PbSi5C2 (space group Amm2, orthorhombic) by GFN1-xTB (tight binding) → calculated band gap Eg 0.00 eV
tungstenite (tungsten disulfide) (space group P6_3/mmc, hexagonal) by r2SCAN+D3(BJ) → lowest optical-branch frequency at the BZ center (negative for an imaginary mode) 25.79 cm^-1
AgTeF6 (space group Fm-3m, cubic) by MS1 → cell volume per atom 20.1 Å³/atom
V4CrMn (space group P4/mmm) by r2SCAN+rVV10 → mean density of states in a window of roughly ±0.2 eV centred on EF 0.825 states/eV per atom
W4CuGa (space group I422, tetragonal) by HSE → mean density of states in a window of roughly ±0.2 eV centred on EF 0.328 states/eV per atom, Hill shear modulus 83.61 GPa, Hill Young's modulus EH 227.2 GPa, elastic stiffness coefficient c11 354.2 GPa, elastic stiffness coefficient c12 274.9 GPa, elastic stiffness coefficient c13 184.1 GPa
NbMo2Se2Te4 (space group P3m1, trigonal), -4.5% biaxial strain in the (0001) plane by HSE → mean density of states in a window of roughly ±0.2 eV centred on EF 0.349 states/eV per atom
anatase-type zirconia, at 4 GPa by GGA-PBEsol → lowest optical-branch frequency at the BZ center (negative for an imaginary mode) 112.9 cm^-1
HfV3C2N2 (space group Pmmm) by GGA-PBEsol (remark: without LO-TO splitting) → highest optical phonon frequency at Γ 729 cm^-1
CsPdO6Br (space group P312) by r²SCAN → formation enthalpy -0.32 eV per atom
CaLaCu4 (space group Imm2, orthorhombic), on the lattice of CaLaAu4 by LDA (VWN) → mean density of states in a window of roughly ±0.2 eV centred on EF 0.602 states/eV per atom
TiIr2Cu (space group P4/mmm) by WC → cell volume per atom 13.6 Å³/atom
KHgSb (space group P6_3/mmc, hexagonal) by GGA-PBEsol → calculated band gap Eg 0.00 eV [lab value: band gap 0.2 eV (roughly, an indirect gap, at 10 K, by angle-resolved photoemission, on a single crystal)]